Calculated properties

formula & symmetry & system & theory & remark & result & lab value \\
\hline
CrNb2Ti & P4/mmm, no. 123 & - & DFT (PBEsol) & without LO-TO splitting & highest Γ-point phonon frequency 256 cm^-1 & - \\
AgAsSe & Pnma, no. 62 & - & DFT (PBEsol) & - & VRH shear modulus G 11.13 GPa; E_Hill 31.23 GPa; ν_VRH 0.403; polycrystalline longitudinal elastic wave velocity v_l 3.430 km/s; isotropic aggregate V_S 1.383 km/s; θ_D from elastic constants 159.7 K & - \\
GaSb & R-3m, no. 166 & +2% axial strain in the [0001] direction & r2SCAN meta-GGA & - & volume 29.4 Å^3/atom & - \\
NiCoIr2 & I-4m2, no. 119 & - & DFT (PBEsol) & - & compression modulus 327 GPa & - \\
SnO2 & Ama2, no. 40 & - & r2SCAN meta-GGA & - & volume 22.7 Å^3/atom & SnO2 (P42/mnm): volume = 11.91 Å³/atom (diffraction) \\
CuCNSe & R3m, no. 160 & - & WC & - & E_form 0.39 eV per atom & - \\
Se & Cmme, no. 67 & - & rVV10 & doubtful: it relaxed to a cell whose proportions differ from the given one's by over 8%; without LO-TO splitting & highest Γ-point phonon frequency 358 cm^-1 & Se (trigonal, P3121): highest zone-centre phonon = 237 cm⁻¹ (A1 Raman) \\
ordered Sn0.75Ge0.25 & Fm-3m, no. 225 & - & r2SCAN meta-GGA & - & mass per unit volume 7.169 g/cm³; average nearest-neighbor distance 3.183 Å; lattice parameter a 7.351 Å; average of the 8 shortest interatomic distances from the Sn site 3.183 Å & - \\